crystal & symmetry & case & experimental value & theory & result \\
\hline
AgInV$_{2}$O$_{6}$ & P4/mmm, #123 & at 16 GPa & - & PBEsol & lattice constant a 3.678 Å; lattice constant c 7.376 Å; density 6.998 g/cm³; mean distance to the nearest neighbour 1.982 Å; shortest distance from V to its first shell of neighbours 1.804 Å; longest distance from V to its first shell of neighbours 1.884 Å \\
In2GaAlO6 & P-6m2 & - & - & PBEsol & lattice constant a 3.289 Å; lattice constant c 11.96 Å; density 6.258 g/cm³; mean distance to the nearest neighbour 1.963 Å \\
BiAsO$_{4}$ & I4$_{1}$/a, #88 & +2% isotropic strain within the (001) plane & unstrained BiAsO4 (I41/a): a = 5.085, c = 11.69 Å (X-ray powder diffraction); unstrained BiAsO4 (tetrarooseveltite, scheelite type, I41/a): density = 7.64 g/cm³ (from X-ray cell) & PBE & lattice constant a 5.262 Å; lattice constant c 11.62 Å; density 7.181 g/cm³; mean distance to the nearest neighbour 1.866 Å; shortest distance from Bi to its first shell of neighbours 2.487 Å; longest distance from Bi to its first shell of neighbours 2.520 Å \\
EuCo6Ge6 & Cmcm & - & - & PBE+U & lattice constant a 7.902 Å; lattice constant b 17.76 Å; lattice constant c 5.129 Å \\
Ga$_{6}$InAlN$_{8}$ & P$\bar{4}$2m, #111 & +1% isotropic strain within the (001) plane & - & PBEsol & lattice constant a 4.590 Å; lattice constant c 8.968 Å; density 5.909 g/cm³; mean distance to the nearest neighbour 1.949 Å; shortest distance from N to its first shell of neighbours 1.900 Å; longest distance from N to its first shell of neighbours 2.122 Å \\
Zr$_{3}$TiO$_{8}$ & I$\bar{4}$2m, #121 & +0.75% isotropic strain within the (001) plane & - & PBE & lattice constant a 5.108 Å; lattice constant c 10.51 Å; density 5.444 g/cm³; mean distance to the nearest neighbour 1.996 Å; shortest distance from Ti to its first shell of neighbours 1.864 Å; longest distance from Ti to its first shell of neighbours 1.864 Å \\
RbLiTa2O6 & Fm-3m & at 10 GPa & - & PBEsol & lattice constant a 7.848 Å; density 7.562 g/cm³; mean distance to the nearest neighbour 2.125 Å; shortest distance from Li to its first shell of neighbours 2.775 Å; longest distance from Li to its first shell of neighbours 2.775 Å; change in volume -4.320 % \\
Pt$_{2}$IrNiSi$_{4}$ & Pm, #6 & uniaxial strain ∥ [001]: -1.5% & - & PBE & lattice constant a 5.463 Å; lattice constant b 3.551 Å; lattice constant c 5.910 Å; density 10.91 g/cm³; mean distance to the nearest neighbour 2.391 Å; shortest distance from Ni to its first shell of neighbours 2.365 Å \\
LaLuAl$_{2}$O$_{6}$ & I$\bar{4}$2m, #121 & at 6 GPa & - & PBE & lattice constant a 5.246 Å; lattice constant c 7.526 Å; density 7.438 g/cm³; mean distance to the nearest neighbour 1.989 Å; shortest distance from O to its first shell of neighbours 1.882 Å; longest distance from O to its first shell of neighbours 1.901 Å \\
double perovskite MgLa$_{2}$TiO$_{6}$ & - & - & a = 5.564 Å (powder XRD, on the paper's own axes) & PBEsol & lattice constant a 5.524 Å; lattice constant b 5.573 Å; lattice constant c 9.567 Å; density 6.151 g/cm³; mean distance to the nearest neighbour 2.052 Å; β of the conventional cell 125.2 ° \\
zinc blende InSb & F$\bar{4}$3m, #216 & uniaxial strain ∥ [111]: +1.6% & unstrained InSb (F-43m): a = 6.48 Å (300 K); unstrained InSb (zincblende, F-43m): density = 5.8 g/cm³ (300 K) & PBEsol & lattice constant a 6.542 Å; density 5.615 g/cm³; mean distance to the nearest neighbour 2.829 Å; shortest distance from In to its first shell of neighbours 2.829 Å; longest distance from In to its first shell of neighbours 2.845 Å; mean transverse strain -0.373 % \\
Li$_{3}$OCl & Pm$\bar{3}$m, #221 & +1.5% isotropic strain within the (111) plane & unstrained Li3OCl (antiperovskite, Pm-3m): a = 3.91 Å & PBEsol & lattice constant a 3.872 Å; density 2.067 g/cm³; mean distance to the nearest neighbour 2.093 Å; shortest distance from O to its first shell of neighbours 1.936 Å; longest distance from O to its first shell of neighbours 1.936 Å; strain normal to the (111) plane -0.601 % \\
Al$_{3}$NPSb & P3m1, #156 & uniaxial strain ∥ [11$\bar{2}$0]: +3% & - & PBEsol & lattice constant a 3.678 Å; lattice constant c 9.635 Å; density 3.576 g/cm³; mean distance to the nearest neighbour 2.169 Å; shortest distance from Al to its first shell of neighbours 1.861 Å; longest distance from Al to its first shell of neighbours 2.379 Å \\
In$_{2}$B$_{5}$AlN$_{8}$ & P3m1, #156 & -2% isotropic strain within the (0001) plane & - & PBE & lattice constant a 2.804 Å; lattice constant c 19.80 Å; density 5.207 g/cm³; mean distance to the nearest neighbour 1.648 Å; shortest distance from N to its first shell of neighbours 1.476 Å; longest distance from N to its first shell of neighbours 1.830 Å \\
ErFe2Au2Al8 & Cmcm & - & - & PBE & lattice constant a 9.014 Å; lattice constant b 10.29 Å; lattice constant c 9.027 Å \\
GaAlAsSb & P3m1 & - & - & LDA & lattice constant a 4.116 Å; lattice constant c 6.789 Å; density 4.891 g/cm³; mean distance to the nearest neighbour 2.483 Å; shortest distance from Ga to its first shell of neighbours 2.440 Å; longest distance from Ga to its first shell of neighbours 2.566 Å \\